Calculated properties

Rh$_3$NiGa$_2$ (No. 164)
functional: DFT-PBEsol
net spin moment: 0.1 Bohr magnetons per atom

VTlF$_3$ (No. 221)
functional: PBEsol+SOC
net spin moment: 0.0 Bohr magnetons per atom

MnSn (No. 198)
functional: DFT-PBEsol
net spin moment: 1.1 Bohr magnetons per atom

L10 iron platinum, lattice parameters set to RuPt values
functional: DFT-r2SCAN
net spin moment: 1.8 Bohr magnetons per atom
observed: unstrained FePt (P4/mmm): net moment 1.7 μB/atom

1T-vanadium(IV) sulfide (No. 164)
functional: rVV10
net spin moment: 0.2 Bohr magnetons per atom

ZrVS4 (Cm)
functional: rVV10
net spin moment: 0.2 Bohr magnetons per atom

CrSnO$_2$ (No. 194), (11-20) in-plane biaxial strain of +1.5%
functional: PBEsol+SOC
net spin moment: 0.7 Bohr magnetons per atom

FeCo$_2$AlC (No. 123), (100) in-plane biaxial strain of -1%
functional: DFT-HSE06
net spin moment: 1.0 Bohr magnetons per atom

CoPt$_3$ (No. 12), (001) in-plane biaxial strain of +2.4%
functional: DFT-HSE06
net spin moment: 0.9 Bohr magnetons per atom
observed: unstrained Co0.25Pt0.75 (Pm-3m): saturation moment per atom 0.61 μB

Mn$_7$S$_3$Te$_4$ (No. 44), lattice parameters set to Zn$_7$S$_3$Te$_4$ values
functional: DFT-PBEsol
net spin moment: 2.2 Bohr magnetons per atom

tetragonal WMnSr2O6 (#87)
functional: DFT-r2SCAN
remark: not the ground state
net spin moment: 0.5 Bohr magnetons per atom

B2 iron monoaluminide
functional: WC+SOC
net spin moment: 0.3 Bohr magnetons per atom